- ordered Sc₀.₅In₀.₅N [R3̄m, #166]: PBE0 calculated smallest valence-to-conduction band gap at the same k-point 3.098 eV
- MgMn2Se3 [Cmcm]: DFT (LDA) calculated smallest valence-to-conduction band gap at the same k-point 0.237 eV
- SnPtS2Se2 [Pm]: DFT-PBE calculated smallest valence-to-conduction band gap at the same k-point 0.538 eV
- ordered ZrSi₀.₅Ge₁.₅N₄ [Cm, #8]: HSE06@PBE calculated smallest valence-to-conduction band gap at the same k-point 2.144 eV
- Sn2Pb3SeTe4 [Cm]: DFT-PBE calculated smallest valence-to-conduction band gap at the same k-point 0.220 eV
- CaZn₂P₂ [P3̄m1, #164], under uniaxial strain of -1% in the [0001] direction: HSE06@PBE calculated smallest valence-to-conduction band gap at the same k-point 1.831 eV
- Sn5ZnO6 [Pmm2], -1% uniaxial strain along [010]: GLLB-SC calculated smallest valence-to-conduction band gap at the same k-point 1.781 eV
- InGaO₃ [R3̄, #148], pressure: 16 GPa: DFT-PBEsol calculated smallest valence-to-conduction band gap at the same k-point 2.404 eV; vs lab value: InGaO3 (β-Ga2O3 type, C2/m) at ambient pressure: band gap = 3.3 eV (approximate)
- ordered Hf₀.₅Zr₀.₅S₂ [P4̄m2, #115]: RPBE calculated smallest valence-to-conduction band gap at the same k-point 0.970 eV
- KLiBrI [R3m], at 1.5 GPa: DFT-PBEsol calculated smallest valence-to-conduction band gap at the same k-point 3.566 eV
- Na2TiCl6 [Fm-3m]: DFT-HSE06 calculated smallest valence-to-conduction band gap at the same k-point 3.361 eV
- Zn₆S₅Se [P3m1, #156]: HSE06@PBE calculated smallest valence-to-conduction band gap at the same k-point 2.760 eV
- ordered Hf₀.₅Zr₀.₅S₀.₇₅Se₁.₂₅ [P3m1, #156], ε_biax = +3% in the (0001) plane, all other strains zero: HSE06@PBE calculated smallest valence-to-conduction band gap at the same k-point 2.101 eV
- α-tin(II) sulfide, (100)-plane biaxial strain: -1.2%: HSE06@PBE calculated smallest valence-to-conduction band gap at the same k-point 1.424 eV; vs lab value: unstrained SnS (orthorhombic, Pnma): smallest direct gap = 1.3 eV (approximate)
- ordered Cd₀.₇₅Zn₀.₂₅S [Pm, #6], (001)-plane biaxial strain: -1%: DFT-PBE calculated smallest valence-to-conduction band gap at the same k-point 1.231 eV
- lanthanum orthotantalate [P2/c, #13], under uniaxial strain of +0.5% in the [001] direction: PBE0 calculated smallest valence-to-conduction band gap at the same k-point 6.577 eV
- α-chromic oxide: DFT-r2SCAN calculated smallest valence-to-conduction band gap at the same k-point 2.540 eV; vs lab value: Cr2O3 (corundum, R-3c): smallest direct gap = 3.2 eV (film, 300 K, UV-Vis-IR absorption)
- CaMg₂Bi₂ [P3̄m1, #164], under uniaxial strain of -3% in the [112̄0] direction: DFT-PBE calculated smallest valence-to-conduction band gap at the same k-point 0.644 eV
- cubic cesium lead tribromide: DFT-HSE06 calculated smallest valence-to-conduction band gap at the same k-point 2.331 eV
- ordered W₀.₅Mo₀.₅Se₂ [P6̄m2, #187]: GW (G0W0@PBE) (remark: doubtful) calculated smallest valence-to-conduction band gap at the same k-point 1.571 eV; vs lab value: W0.5Mo0.5Se2 (alloy, P63/mmc): smallest direct gap = 1.6 eV (80 K, reflectance)
- zinc blende ZnS: GW (G0W0@PBE) calculated smallest valence-to-conduction band gap at the same k-point 3.376 eV; vs lab value: band gap = 3.6 eV (sphalerite)
- ordered In₀.₅Ga₀.₅S₀.₅Te₀.₅ [Pmn2₁, #31], under uniaxial strain of +3% in the [100] direction: DFT-PBEsol calculated smallest valence-to-conduction band gap at the same k-point 0.769 eV
- Li₃InN₂ [I4₁/amd, #141]: DFT-PBEsol (remark: doubtful: the gap is so narrow that the bands may be crossed or inverted) calculated smallest valence-to-conduction band gap at the same k-point 0.087 eV
- ordered Hg₀.₅Cd₀.₅Se [P6₃mc, #186]: DFT-HSE06 calculated smallest valence-to-conduction band gap at the same k-point 0.598 eV